Compound	Symmetry	Case	experiment	Theory	Result
tetragonal LuNbO4 (lutetium niobate)	I41/amd	-	-	PBEsol	calculated direct gap E_g,dir 3.978 eV
rhombohedral In3ScO6	R3	+0.8% isotropic strain within the (0001) plane	-	PBE0	calculated band-gap energy 4.14 eV
Sb2SeTe2	-	2D slab, +3% uniaxial strain along the shortest lattice vector, other dimensions fixed	-	PBEsol	average electron effective mass 0.10 mₑ
α-sodium disulfide	P-62m	-2% isotropic strain within the (0001) plane	unstrained NaS (R-3m): volume = 26.23 Å³/atom (diffraction)	PET-OMAD-S+D3(BJ) (machine-learned potential)	atomic volume 20.2 Å^3/atom